beta-PbAlO(BO3) by r2SCAN+SOC → hole-band spin splitting 0.00 meV, valence-band spin-splitting strength α_v 0.00 eV Å, conduction band spin-splitting energy 0.00 meV, spin-splitting parameter α of the conduction band 0.00 eV Å
CaRu4B4 (P42/nmc) by r²SCAN → bare intraband plasma frequency ħω_p 3.41 eV, smallest eigenvalue of the unscreened plasma frequency tensor 3.00 eV, lowest plasmon excitation energy 21.53 eV, quasi-static Q_LSPR (−ε_1/ε_2) at 633 nm 0.09, solar absorptance of an opaque sample 42 %, visible transmittance T_vis at a film thickness of 10 nm 22 %
KLaTi2O6 (C2/c) by r²SCAN → average volume per atom 16.6 Å3/atom
Ta3GeC (Cmcm) by r²SCAN → absorptive part of the interband relative permittivity at 3 eV 16, absorptive part of the interband relative permittivity at 5 eV 12
C7H14BiNO2S2 (P21) by r2SCAN+SOC → hole-band spin splitting 9 meV, conduction band spin-splitting energy 210 meV, spin-splitting parameter α of the conduction band 0.72 eV Å
Nd(HF)(BF4)2F (P21/m) by r²SCAN → mean atoms-in-molecules (AIM) charge on Nd 2.51 e, mean atoms-in-molecules (AIM) charge on B 2.53 e, mean atoms-in-molecules (AIM) charge on H 0.77 e, mean atoms-in-molecules (AIM) charge on F -0.83 e
In2TeCl (Pmmn) by r2SCAN+rVV10 → average volume per atom 30.1 Å3/atom
C10H16F6N10O2Si (P-1) by r2SCAN+rVV10 → average volume per atom 8.9 Å3/atom [experiment: volume = 9.43 Å³/atom (295 K, diffraction)]
CaMgCuGa (C2/m) by r²SCAN → C44 26.2 GPa, C55 45.6 GPa, C66 39.1 GPa, C15 -3.1 GPa, C25 11.8 GPa, C35 -17.7 GPa
VMoIrSi (F-43m) by r²SCAN → volume-normalised absorption cross-section of a small spherical particle in water over 400–700 nm 5.8 μm²/μm³, volume-normalised absorption cross-section of a small spherical particle in water over 700–1350 nm 1.5 μm²/μm³
CaLuCuSe3 (Cmcm) by r²SCAN → Cu–Se nearest-neighbor distance 2.42 Å, Lu–Se nearest-neighbor distance 2.80 Å, Ca–Se nearest-neighbor distance 2.98 Å
Ca3Pd2Au2 (C2/m) by r²SCAN → color coordinate L* 76, CIELAB a* (+ red, − green) 5, CIELAB b* 13, CIELAB chroma 14
Tl2ThBr6 (P21/c) by r2SCAN+rVV10 → DOS effective mass m_d* of the conduction band 11 m_0, 300 K effective density of conduction-band states N_C 8.7e+20 cm⁻³, gap to the next-higher conduction band 0.00 eV, hole effective mass 1.9 m_0, effective hole mass for density of states calculations 2.9 m_0, effective density of states for holes at T = 300 K 1.3e+20 cm⁻³
Ag2Te (P-3m1) by r2SCAN+rVV10 → in-plane (ab) hole effective mass 0.46 m_0, m_h* (∥ c) 3.8 m_0 [experiment: Ag2Te (β, Fm-3m): hole mass = 1.5 m_e]
LiCeSnBr6 (P-31c) by HSE → calculated minimum direct energy gap 3.72 eV
Cs2AgBiBr6 (Fm-3m) by r2SCAN+rVV10 → formation enthalpy -1.30 eV/atom